Calculations on the (100) face of HfO2 (hafnium oxide) in P4_2/nmc, tetragonal (10.8 Å thick layer) with rev-vdW-DF2 (remark: doubtful: it includes the strain energy of another functional's geometry) yield an E_surf of 1.4 J m-2.
With rev-vdW-DF2, we obtain for a (11-20) surface slab of HfB2 (hafnium diboride) (thickness ≈ 8 Å) a vacuum work function of 4.7 eV.
With PBE+D3(BJ), we obtain for a 2D sheet of CoSe (cobalt(II) selenide) in P4/nmm, tetragonal (1L nanosheet) a nearest-neighbor distance averaged over all atoms of 2.309 Å, a z_max − z_min of the atomic positions of 2.916 Å and a cell parameter a of 3.580 Å.
With DFT (PBEsol), we obtain for HfTaNb2N4 in P3m1 an electronic DOS in a window of about ±0.4 eV centered on the Fermi energy of 0.236 states/eV per atom.
With DFT (PBEsol), we obtain for the (0001) face of hcp cadmium (11.3 Å thick layer) (remark: doubtful) an electronic DOS in a window of about ±0.2 eV centered on the Fermi energy of 0.194 states/eV per atom.
With MACE-MPA-0 (machine-learned potential), we obtain for Ge_Zr⁰ in ZrGeTe4 in Cmc2_1, orthorhombic (36-atom simulation cell, with respect to the elemental phases) an E_f of 3.3 eV.
Experiment gives bulk NbFeSb (F-43m) a band gap of 0.41 eV (room-temperature FTIR reflectance). Calculations on the (110) face of niobium iron antimonide half-Heusler (8.3 Å thick layer) with DFT (PBEsol) yield a calculated VBM–CBM gap of 0.0 eV.
With SevenNet-0 (machine-learned potential), we obtain for the (110) surface of TiAu4 in I4/m (13.7 Å film) an E_surf of 0.7 J m-2.
With DFT (PBE), we obtain for Hg_Ga (6-fold site) in In2Ga2GeO8 in P1, triclinic (1/4 substitution) a calculated largest energy gap near the Fermi level of 0.606 eV and a calculated energy separation between the highest filled and lowest empty states of 0.355 eV.
With MS2, we obtain for the (110) surface of CsLi2Cl3 in Cmcm (7.3 Å film) (remark: doubtful: it includes the strain energy of another functional's geometry) an E_surf of 0.1 J m-2.
Calculations on a sheet of ZrSn3S8 in P2/m (1 layer) with r2SCAN+D3(BJ) yield a nearest-neighbor distance averaged over all atoms of 2.563 Å, a z_max − z_min of the atomic positions of 2.987 Å, a cell parameter a of 3.662 Å and a b of 12.73 Å.
With DFT (PBE), we obtain for I substituting for Se in rock-salt PbSe in Fm-3m (12.5% I) a calculated energy separation between the highest filled and lowest empty states of 0.000 eV.
With DFT (PBEsol), we obtain for Al3As2Sb in I-4m2, tetragonal a V/N of 25 A^3/atom.
Calculations on the (001) face of orthorhombic platinum silicide (6.0 Å thick layer) with WC (remark: doubtful: it includes the strain energy of another functional's geometry) yield an E_surf of 1.8 J m-2.
With DFT-LDA, we obtain for GaAl2As3 in I-4m2, tetragonal (remark: doubtful: it includes the strain energy of another functional's geometry) a formation energy from the elements of -0.4 eV/atom.
As measured, NiSi2 (Fm-3m) has a work function of 5.03 eV. Calculations on the (110) face of fluorite-type nickel disilicide (9.6 Å thick layer) with r2SCAN meta-GGA yield a vacuum work function of 4.8 eV.
Calculations on Ti3NbSi8 in Cm, monoclinic with AM05 yield an electronic DOS in a window of about ±0.4 eV centered on the Fermi energy of 0.352 states/eV per atom.
Calculations on Al_Pb in In4Sn3Pb in I-42m, tetragonal (1/4 substitution) with DFT (PBEsol) yield a cell parameter a of 8.271 Å, a unit-cell edge length c of 6.258 Å, a doped-site bond distance d_avg, averaged over the 6 nearest neighbours of 2.959 Å and an atomic volume change ΔΩ/Ω0 of -1.332 %.
With DFT (PBEsol), we obtain for PbSbAsO6 in P312, trigonal a formation energy from the elements of -1.4 eV/atom.
With DFT (PBE), we obtain for Cl_S (site 2 of 3) in wurtzstannite copper cadmium germanium sulfide (1/16 substitution) a total spin moment ms of the cell of 0.926 Bohr magnetons and a largest atomic spin magnetic moment of 0.180 Bohr magnetons.
Calculations on a neutral H interstitial in Ni2SbTe2 in P63/mmc (30-atom cell, from the pure elements) with SevenNet-0 (machine-learned potential) (remark: doubtful: it includes the strain energy of another functional's geometry) yield an E_f of 0.9 eV.
Calculations on Sr3CaSi8 in C222, orthorhombic with DFT (PBE) (remark: doubtful: it includes the strain energy of another functional's geometry) yield a formation energy from the elements of -0.4 eV/atom.
With DFT (PBEsol), we obtain for H_i⁰ in HfZrTi2O8 in Pm, monoclinic (24-atom simulation cell, with respect to the elemental phases) an E_f of 0.7 eV.
With PBE+D3(BJ), we obtain for a sheet of NbWSn2S8 in Cm (2 layers) an energy of cleavage of 0.4 J m-2.